We ran LAK on ZrSi (No. 216) (remark: doubtful: it includes the strain energy of another functional's geometry) and found that its E − E(Cmcm) is 1234 meV per atom.

When AgCu2Ga (No. 187) is calculated with mBEEF, the formation energy is 0.00 eV atom⁻¹.

We ran rVV10 on Nb3WS8 (No. 166) and found that its density of states within about 0.4 eV of the Fermi energy is 0.537 states/eV per atom, its Voigt–Reuss–Hill shear modulus is 22.07 GPa, its VRH Young's modulus is 57.25 GPa, its C11 is 140.8 GPa, its C12 is 27.40 GPa and its C13 is 15.98 GPa.

When TaNb5C6 (No. 174) is calculated with rSCAN (remark: doubtful: it includes the strain energy of another functional's geometry), the ΔH_mix relative to TaC (P-62m) and NbC (P-62m) is -10.21 meV per atom.

We ran r²SCAN on SrCaS2 (No. 166) (+1% isotropic strain within the (10-10) plane) and found that its lattice parameter a is 4.144 Å, its c lattice constant is 20.57 Å, its density is 3.097 g/cm3, its average distance from each atom to its closest neighbor is 2.914 Å, its min. S–1NN distance is 2.887 Å and its maximum distance from S to its first-shell neighbors is 3.009 Å.

In the lab, unstrained HfSiO4 (I41/amd) shows a highest zone-centre phonon of 1018 cm⁻¹ (Raman spectroscopy). When HfSiO4 (No. 141) (+3% shear, axes [110] and [001]) is calculated with r²SCAN (remark: without LO-TO splitting), the highest optical phonon frequency at Γ is 1034 1/cm.

We ran HSE on Lu2PdAg (No. 123) and found that its lowest q = 0 optical phonon frequency ν_opt (minus sign if imaginary) is 67.31 1/cm.

When SrAg5In (No. 119) is calculated with SCAN, the density of states within about 0.2 eV of the Fermi energy is 0.355 states/eV per atom.